Calculated properties

PET-OMAD-S+D3(BJ) (machine-learned potential) run on rhombohedral Sc₂Ga₂AlN₅ (R3m) finished: bulk modulus B = 229 GPa
WC run on trigonal ordered AlAs₀.₅Sb₀.₅ (P3m1) finished: bulk modulus B = 60 GPa
MACE-MPA-0 (machine-learned potential) run on cubic YZn₂ (Fd-3m) finished: bulk modulus B = 64 GPa
PBE+U run on calcite-type CdCO₃ finished: bulk modulus B = 100 GPa; vs expt.: bulk modulus = 97 GPa (calcite structure, powder, 300 K, high-pressure energy-dispersive XRD)
PET-MAD-S 1.6 (machine-learned potential) run on TaSi3C4 (P3m1) finished: bulk modulus B = 208 GPa
MACE-MPA-0 (machine-learned potential) run on trigonal CdCu₃O₄ (P3m1) finished: bulk modulus B = 108 GPa
PET-OMat-S (machine-learned potential) run on tetragonal TiTaMo₂ (P4/mmm) finished: bulk modulus B = 188 GPa
r²SCAN+rVV10 run on TiSiC2 (P-6m2) finished: bulk modulus B = 167 GPa
PET-OMat-S (machine-learned potential) run on trigonal In₂AlSb₃ (P3m1) finished: bulk modulus B = 39 GPa
PBE run on rhombohedral GaSb (R-3m) finished: bulk modulus B = 42 GPa; vs expt.: GaSb (F-43m): bulk modulus = 56.4 GPa (single crystal, 298 K, from single-crystal elastic constants)
r2SCAN run on tetragonal Th₂SbO₂I (P4mm), with the lattice vectors of Th₂AsO₂I finished: bulk modulus B = 35 GPa
PET-OMAD-S+D3(BJ) (machine-learned potential) run on rhombohedral In₂PI (R3m) finished: bulk modulus B = 25 GPa
PET-MAD-S 1.6+D3(BJ) (machine-learned potential) run on trigonal ordered Ga₀.₅Al₀.₅P (P3m1) finished: bulk modulus B = 83 GPa
MACE-MPA-0 (machine-learned potential) run on monoclinic LaYTaNbO₈ (P2) finished: bulk modulus B = 131 GPa
PET-OMat-S (machine-learned potential) run on Bi2RuTiO6 (R-3) finished: bulk modulus B = 134 GPa
SevenNet-0 (machine-learned potential) run on zinc blende GaBi finished: bulk modulus B = 29 GPa
PBE+D3(BJ) run on MoSeTe (P63mc) finished: bulk modulus B = 53 GPa
LDA run on monoclinic CdSn₅O₆ (Cm) finished: bulk modulus B = 55 GPa
MACE-MPA-0 (machine-learned potential) run on body-centered cubic V finished: bulk modulus B = 185 GPa; vs expt.: bulk modulus = 162 GPa
MACE-MPA-0+D3(BJ) (machine-learned potential) run on rutile GeO2 (P42/mnm), at 8 GPa finished: bulk modulus B = 252 GPa; vs expt.: GeO2 (rutile type, P42/mnm): bulk modulus = 265 GPa (K' fixed at 4, high-pressure X-ray diffraction)
WC run on rock salt TiN (Fm-3m) finished: bulk modulus B = 301 GPa; vs expt.: bulk modulus = 292 GPa
PBE run on diamond-cubic Ge finished: bulk modulus B = 61 GPa; vs expt.: bulk modulus = 77.2 GPa (diamond, 298 K)
PET-OMat-S (machine-learned potential) run on orthorhombic Ti₄TaNb₂Al₉ (Pmmm) finished: bulk modulus B = 120 GPa
SevenNet-l3i5+D3(BJ) (machine-learned potential) run on hexagonal YAlN₂ (P-6m2) finished: bulk modulus B = 151 GPa
PBE run on Cu3Au-type PtNi₃ finished: bulk modulus B = 207 GPa
MACE-MPA-0+D3(BJ) (machine-learned potential) run on monoclinic Mg₄TiSnO₈ (P2/m) finished: bulk modulus B = 149 GPa
r2SCAN run on wurtzite CdS finished: bulk modulus B = 61 GPa; vs expt.: bulk modulus = 62 GPa
SevenNet-l3i5 (machine-learned potential) run on monoclinic Y₄AsO₄Cl (C2/m) finished: bulk modulus B = 72 GPa
PBE+D3(BJ) run on monoclinic HfPtSe₄ (P2/m) finished: bulk modulus B = 39 GPa
WC run on trigonal ordered Mg₀.₅Hg₀.₅Te (P3m1) finished: bulk modulus B = 38 GPa
PBEsol run on cubic NbMo (Pm-3m) finished: bulk modulus B = 234 GPa
MACE-MPA-0 (machine-learned potential) run on trigonal Ta₃Nb₂VN₆ (P3) finished: bulk modulus B = 259 GPa